crystal, symmetry, case, theory, remark, result, measured
CdHg2Zn5S8, P3m1, -, RS-DDH+SOC, -, calculated largest energy gap near the Fermi level 1.525 eV; calculated HOMO-LUMO gap 1.525 eV, -
NbMo7, No. 123, -, r2SCAN, -, mean density of states in a window of roughly ±0.4 eV centred on E_F 0.503 states/eV per atom, -
CaZn2Ga3, No. 191, "Au substitutional on Zn, substituted fraction x = 1/12", SevenNet-l3i5 (machine-learned potential), -, energy of substitution -0.75 eV, -
Y2Ni2Sn, -, "thin (010)-oriented layer, approximately 11 Å thick, with Pd on the outermost Ni sites", PBEsol, -, mean density of states in a window of roughly ±0.2 eV centred on E_F 0.710 states/eV per atom, -
Hf2PtGa2 (100), No. 12, d_slab = 9.0 Å, r2SCAN, -, mean density of states in a window of roughly ±0.2 eV centred on E_F 0.680 states/eV per atom, -
La3Pt2NiIn3, No. 189, -, PBEsol, -, E_form -0.83 eV per atom, -
La3Ga2Ge4, -, "thin (001)-oriented layer, roughly 8 angstroms thick, using the ordered phase's crystallographic axes", HISS+SOC, -, mean density of states in a window of roughly ±0.2 eV centred on E_F 0.353 states/eV per atom, -
Ti2CSb, R-3m, "(11-20) surface, 4.8 Å film", HSE06, -, calculated E_gap 0.00 eV, -
Ru, Fm-3m, -, SevenNet-l3i5 (machine-learned potential), -, atomic volume 14.0 Å^3/atom, Ru (P63/mmc): volume 13.57 Å³/atom (diffraction)
Cu5Si, P-62m, "(10-10) surface, 3.8 Å film", PBEsol, -, calculated E_gap 0.00 eV, -
Co4CuAl5, C2/m, -, r2SCAN, -, mean density of states in a window of roughly ±0.4 eV centred on E_F 0.510 states/eV per atom, -
MgScIr4Ga2, No. 123, -, LDA, -, mean density of states in a window of roughly ±0.4 eV centred on E_F 0.193 states/eV per atom, -
α-cristobalite silica (001), No. 92, d_slab = 12.3 Å, PBEsol, -, surface energy per unit area 2.06 J/m², "SiO2 (amorphous): mean surface energy 0.26 J/m² (296 K, total surface energy, anhydrous, heat of solution)"
PtAu3, -, "thin (11-20)-oriented layer, approximately 7 Å thick, {110} in cubic notation", vdW-DF3-opt1, doubtful, mean density of states in a window of roughly ±0.2 eV centred on E_F 0.505 states/eV per atom, -
CsKPtTe2, No. 44, -, PBEsol, -, hole eff. mass (directional harmonic avg.) 0.767 m₀; arithmetic mean of the Voigt and Reuss shear moduli 7.16 GPa; polycrystalline Young's modulus (Hill) 19.52 GPa; Poisson's ratio (Voigt–Reuss–Hill average) 0.363; longitudinal wave speed c_L in a polycrystal 2.367 km s⁻¹; polycrystalline transverse sound velocity 1.097 km s⁻¹, -
Ti4TaAl5 (110), No. 123, d_slab = 7.9 Å, AM05, doubtful: it includes the strain energy of another functional's geometry, surface energy per unit area 2.00 J/m², -